Calculated properties

| Compound | Symmetry | Case | Method | Remark | Result | observed |
|---|---|---|---|---|---|---|
| tetragonal AgAlSiO4 | I-4, no. 82 | - | DFT (LDA) | - | volume per atom 13 Å3/atom | - |
| tetragonal Li2CAs2 | I4/mmm, no. 139 | - | DFT-PBEsol | doubtful | electron effective mass m* 0.20 m₀ | - |
| TaW7 | Immm | - | PET-MAD-S 1.6 (machine-learned potential) | - | volume per atom 16 Å3/atom | - |
| Ba5Ga5Sn | P-6m2 | -1.2% biaxial strain in the (0001) plane | DFT (r2SCAN) | - | volume per atom 31 Å3/atom | - |
| rhombohedral ordered PbSi1.5Ge1.5C | R3m, no. 160 | lattice parameters set to Hf2Si3C2Ge3 values | DFT (r2SCAN) | - | D(E) averaged from about 0.2 eV below to about 0.2 eV above EF 0.209 states/eV per atom | - |
| anti-CdI2-type tantalum hemicarbide | - | (10-10) in-plane biaxial strain of -4.5% | DFT (r2SCAN) | - | lattice parameter c 4.723 angstrom; theoretical density 15.85 g/cc; average nearest-neighbour interatomic distance 2.135 angstrom; minimum first-shell coordination distance d_min of C 2.135 angstrom; first-shell C bond distance (max.) 2.215 angstrom; lattice strain perpendicular to the (10-10) planes 3.459 % | unstrained Ta2C (P-3m1): density 15 g/cm³; unstrained Ta2C (hcp, P-3m1): a = 3.105, c = 4.944 Å |
| rhombohedral LaTlS2 | R-3m, no. 166 | - | DFT-PBEsol | - | volume per atom 28 Å3/atom | - |
| layered lithium chromium oxide | - | ↑↓↑↓ spin stacking of (11-20) planes | PBEsol+U | - | magnetization M 0.0 μB per atom | - |
| monoclinic HfSn4S8Se2 | C2/m, no. 12 | (001) in-plane biaxial strain of +1.5% | r2SCAN+D3(BJ) | - | volume per atom 24 Å3/atom | - |
| In12C2P3N | P1 | +2.4% biaxial strain in the (001) plane, other dimensions held | HSE03 | - | theoretical energy gap 0.0 eV | - |
| PtAgCuAl | Pmmm | - | PET-OMat-S (machine-learned potential) | - | minimum optical phonon frequency ω_min at the Γ point (imaginary modes negative) 80.05 cm-1 | - |
| triclinic C6H12N2O4 | P-1, no. 2 | under an applied pressure of 2 GPa | HSE06+D3 | - | volume per atom 7 Å3/atom | C6H12N2O4 (P-1) at ambient pressure: volume 8.17 Å³/atom (120 K, diffraction) |
| ZrTi2SnSe8 | P2 | - | rev-vdW-DF2 | - | formation energy per atom -1.0 eV atom⁻¹ | - |
| tetragonal ordered In0.6Al0.4P | P4/mmm, no. 123 | - | DFT (r2SCAN) | - | formation energy per atom 0.0 eV atom⁻¹ | - |
| chalcopyrite CuGaS2 | I-42d | -1% uniaxial strain along [110] | DFT-PBEsol | - | electron effective mass m* 0.12 m₀ | unstrained CuGaS2 (I-42d): electron mass 0.13 m_e (phase-shift-difference) |
| triclinic C16H10O4S10 | P-1, no. 2 | under an applied pressure of 1 GPa | r2SCAN+D3(BJ) | - | lattice parameter a 7.851 angstrom; unit-cell edge length b 9.119 angstrom; lattice parameter c 14.41 angstrom; theoretical density 1.965 g/cc; average nearest-neighbour interatomic distance 1.340 angstrom; minimum first-shell coordination distance d_min of C 1.083 angstrom | C16H10O4S10 (P-1): a = 8.117, b = 9.283, c = 14.75 Å (single crystal, 110 K, single-crystal X-ray diffraction, on the paper's own axes) |